Simulation summary

crystal; space group; case; method; result; measured
trigonal Hg2Zn4S3Se3; P3m1, no. 156; -; DD-r²SCANH; calculated band gap Eg 1.74 eV; -
Cr2IrAu5; I4/mmm; -; WC; "DOS within ~0.4 eV of EF 0.669 states/eV per atom; spin polarization ratio near the Fermi energy 67.34 %; largest local spin magnetic moment μ_spin 3.453 μB"; -
orthorhombic Rb2InGaH4; Amm2, no. 38; keeping the K2InGaH4 lattice; HSE06; calculated band gap Eg 1.76 eV; -
3R-MoTe2; -; (0001) plane strained biaxially by +3%; HSE06; calculated min. direct gap 1.202 eV; MoTe2 (P63/mmc): smallest direct gap 1.06 eV (roughly, as the A exciton's energy, at an unstated temperature, by spectroscopic ellipsometry, on exfoliated multilayer flakes)
tetragonal Y6Co4NiPd; I4/mmm, no. 139; -; PBEsol; "DOS within ~0.4 eV of EF 0.617 states/eV per atom; spin polarization ratio near the Fermi energy -5.19 %; largest local spin magnetic moment μ_spin 0.719 μB"; -
MnNi3Ga2; P-3m1; -; r²SCAN+rVV10; cell volume per atom 11.9 Å³ per atom; -
monoclinic CsNO2; Cm, no. 8; -; HSE06; calculated min. direct gap 4.748 eV; -
NbSn2; I4/mcm; -; vdW-DF2; cell volume per atom 25.0 Å³ per atom; NbSn2 (Fddd): volume 22.19 Å³/atom (diffraction)